Computed values

rhombohedral LuAl$_3$O$_6$ in R3, #146, germanium replacing aluminum (site 1 of 3), on 1 of 12 sublattice sites by HSE06@PBE => calculated widest gap near the Fermi level 3.433 eV, calculated gap between filled and empty levels 1.374 eV, net spin moment of the cell 1 μB, largest spin moment on one atom 0.248 μB
monoclinic ordered Ge$_{0.125}$Si$_{0.875}$ in Pm, #6, neutral germanium on the silicon site (site 1 of 7), 32 atoms per supercell by PBE0@PBE => calculated widest gap near the Fermi level 1.421 eV, calculated gap between filled and empty levels 1.421 eV
calcite-type FeBO3 in R-3c, Zn substituting for Fe, 1 in 8 by hybrid DFT (HSE06) => calculated widest gap near the Fermi level 2.942 eV, calculated gap between filled and empty levels 0.000 eV, net spin moment of the cell 4 μB, largest spin moment on one atom 4.255 μB
orthorhombic HfSnO$_4$ in Cmmm, #65, antimony replacing tin, biaxial ε$_∥$ = +3% on (001) ≡ {001}_tet, doping level 1/4 by DFT-LDA => calculated widest gap near the Fermi level 1.085 eV, calculated gap between filled and empty levels 0.000 eV
monoclinic ordered Ta$_{1.5}$Nb$_{0.5}$O$_5$ in Pm, #6, nitrogen replacing oxygen (site 8 of 10), x_N = 10% by r²SCANh (remark: doubtful) => calculated widest gap near the Fermi level 1.288 eV, net spin moment of the cell 1 μB, largest spin moment on one atom 0.571 μB
CsNC in Amm2, neutral N vacancy, 36-atom cell by HSE06@PBE => calculated widest gap near the Fermi level 3.784 eV, calculated gap between filled and empty levels 3.784 eV, net spin moment of the cell 3 μB, largest spin moment on one atom 0.762 μB
monoclinic AlTaN$_2$O in Cc, #9, neutral vacancy on the aluminum sublattice, 40 atoms per supercell by hybrid DFT (HSE06) => calculated widest gap near the Fermi level 1.829 eV, calculated gap between filled and empty levels 0.504 eV, net spin moment of the cell 3 μB, largest spin moment on one atom 0.584 μB
LiIO3 in P63 by hybrid DFT (HSE06) => calculated widest gap near the Fermi level 5.004 eV, calculated gap between filled and empty levels 5.004 eV; vs experiment: band gap = 4.0 eV (298 K)
gallium(II) selenide, neutral vacancy on the gallium sublattice in a sheet, 36 atoms per supercell by hybrid DFT (HSE06) => calculated widest gap near the Fermi level 1.295 eV, calculated gap between filled and empty levels 0.000 eV, largest spin moment on one atom 0.042 μB
trigonal Mg$_2$ZnO$_3$ in P$\bar{3}$m1, #164, gallium replacing zinc, on 1 of 4 sublattice sites by PBE0 => calculated widest gap near the Fermi level 3.739 eV, calculated gap between filled and empty levels 0.000 eV
rhombohedral YScIn$_2$N$_4$ in R$\bar{3}$m, #166 by DFT-LDA => calculated widest gap near the Fermi level 1.688 eV, calculated gap between filled and empty levels 1.688 eV
monoclinic ordered Cd$_{0.25}$Mg$_{0.75}$O in Pm, #6, neutral vacancy on the oxygen sublattice (site 3 of 4), 32 atoms per supercell by DFT-LDA => calculated widest gap near the Fermi level 1.780 eV, calculated gap between filled and empty levels 1.780 eV
orthorhombic Mg$_2$BiSb$_3$O$_{12}$ in Cmm2, #35, neutral vacancy on the magnesium sublattice (site 1 of 2), 36 atoms per supercell by DFT (r2SCAN) => calculated widest gap near the Fermi level 0.694 eV, calculated gap between filled and empty levels 0.000 eV
hexagonal K$_3$Cl$_2$Br in P$\bar{6}$m2, #187, neutral bromine self-interstitial, 24 atoms per supercell by PBE0 => calculated widest gap near the Fermi level 3.801 eV, calculated gap between filled and empty levels 0.000 eV
monoclinic ordered Ga$_{0.2}$Al$_{0.8}$As in Cm, #8, cadmium replacing aluminum (site 4 of 4), on 1 of 20 sublattice sites by DFT (PBEsol) => calculated widest gap near the Fermi level 1.267 eV, calculated gap between filled and empty levels 0.000 eV
HfZr2SiO8 in I-4 by DFT-LDA => calculated widest gap near the Fermi level 4.128 eV, calculated gap between filled and empty levels 4.128 eV
Ba2PbTiO6 in Cm, neutral O interstitial, 30-atom cell by hybrid DFT (HSE06) (remark: doubtful) => calculated widest gap near the Fermi level 1.459 eV
tetragonal lithium carbodiimide in I4/mmm, #139, sulfur replacing nitrogen, on 1 of 18 sublattice sites by PW91 (remark: doubtful: the moment doesn't fit the electron count, so bands are partly filled on this k-mesh) => calculated widest gap near the Fermi level 3.635 eV, calculated gap between filled and empty levels 0.000 eV
trigonal ordered MgS$_{0.5}$Se$_{0.5}$ in P3m1, #156 by HSEsol => calculated widest gap near the Fermi level 3.659 eV, calculated gap between filled and empty levels 3.659 eV
monoclinic ordered YSc$_{0.5}$In$_{0.5}$N$_2$ in Cm, #8, barium replacing yttrium (site 2 of 2), x_Ba = 25% by DFT (r2SCAN) => calculated widest gap near the Fermi level 1.135 eV, calculated gap between filled and empty levels 0.054 eV
ScZnInO4 in R3m, Ge substituting for In, 1 in 4 by DFT (PBEsol) => calculated widest gap near the Fermi level 1.444 eV, calculated gap between filled and empty levels 0.000 eV
monoclinic ordered AlP$_{0.25}$As$_{0.5}$Sb$_{0.25}$ in Pm, #6 by DFT (PBEsol) => calculated widest gap near the Fermi level 0.884 eV, calculated gap between filled and empty levels 0.884 eV
trigonal ordered MoS$_{1.25}$Se$_{0.75}$ in P3m1, #156 by r²SCAN+rVV10 => calculated widest gap near the Fermi level 0.579 eV, calculated gap between filled and empty levels 0.579 eV
ZrSeF2 in P4/mmm, neutral Se interstitial, 32-atom cell by HSE06@PBE => calculated widest gap near the Fermi level 1.745 eV, calculated gap between filled and empty levels 1.745 eV
zinc-blende ZnS in F-43m by DFT (PBEsol) => calculated widest gap near the Fermi level 2.089 eV, calculated gap between filled and empty levels 2.089 eV; vs experiment: band gap = 3.6 eV (sphalerite)
monoclinic silicon dioxide in C2, #5 by HSE03 => calculated widest gap near the Fermi level 7.079 eV, calculated gap between filled and empty levels 7.079 eV; vs experiment: SiO2 (phase not stated): band gap = 9.0 eV (indirect)
In4GaAs5 in Cm, neutral As vacancy (next to 1 Ga and 3 In), 30-atom cell by DFT (PBE) => calculated widest gap near the Fermi level 0.266 eV, calculated gap between filled and empty levels 0.000 eV; vs experiment: In0.8Ga0.2As (alloy, zinc blende, F-43m): band gap = 0.51 eV (film, 300 K, photoluminescence)
alpha-germanium(IV) nitride, neutral vacancy on the nitrogen sublattice (site 2 of 4), 28 atoms per supercell by DFT (PBEsol) (remark: doubtful) => calculated widest gap near the Fermi level 0.833 eV
monoclinic Zn$_6$Se$_3$TeS$_2$ in P2, #3, nitrogen replacing selenium (site 1 of 2), on 1 of 6 sublattice sites by r²SCAN+D3(BJ)-ATM => calculated widest gap near the Fermi level 0.800 eV, calculated gap between filled and empty levels 0.000 eV
triclinic ordered Ge$_{0.75}$Si$_{0.25}$ in P$\bar{1}$, #2 by DFT-LDA => calculated widest gap near the Fermi level 0.274 eV, calculated gap between filled and empty levels 0.274 eV
rhombohedral ordered Ge$_{0.1}$Si$_{0.9}$ in R3m, #160 by PBEsol0 => calculated widest gap near the Fermi level 1.699 eV, calculated gap between filled and empty levels 1.699 eV
monoclinic antimony sulfide in C2/m, #12, neutral vacancy on the antimony sublattice (5-fold site), 30 atoms per supercell by PBE+D3 => calculated widest gap near the Fermi level 0.901 eV, calculated gap between filled and empty levels 0.000 eV; vs experiment: undoped Sb2S3 (antimonite, Pnma): band gap = 1.7 eV